Q: What does DFT (r2SCAN) give for Fe7Co (Im-3m) (+1% biaxial strain in the (001) plane)?
A: The computed band gap is 0.00 eV.

Task: estimate the GW (G₀W₀@PBE) result for BrCaH (P4/nmm).
Answer: computed band gap 6.19 eV

Q: What does DFT (r2SCAN) give for rock-salt SrO (Fm-3m) (at 6 GPa)?
A: The computed band gap is 3.72 eV.
As measured, SrO (Fm-3m) at ambient pressure has a band gap of 5.7 eV.

Task: estimate the PBE+D3(BJ) result for Bi2MnTe4 (R-3m) (+4.5% uniaxial strain parallel to [11-20]) (remark: not the ground state).
Answer: computed band gap 0.27 eV
When unstrained Bi2MnTe4 (R-3m) is measured, the band gap is 0.17 eV (single crystal, 30 K, infrared interband onset).

Q: What does PBE+D3(BJ) give for TaSnS4 (P-3m1)?
A: The computed band gap is 0.00 eV.

Q: What does WC+SOC give for In2Pt8Te (P4/mmm) (biaxial ε∥ = -4.5%, (001) plane)?
A: The computed band gap is 0.00 eV.

Q: What does DFT (PBEsol) give for γ-Si3N4 (Fd-3m) (+1.5% biaxial strain in the (001) plane, other dimensions held)?
A: The computed band gap is 3.05 eV.
When unstrained Si3N4 (Fd-3m) is measured, the band gap is 5.05 eV.

Task: estimate the DFT (PBE) result for L12-ordered NiPt3 (biaxial ε∥ = +1%, (001) plane).
Answer: computed band gap 0.00 eV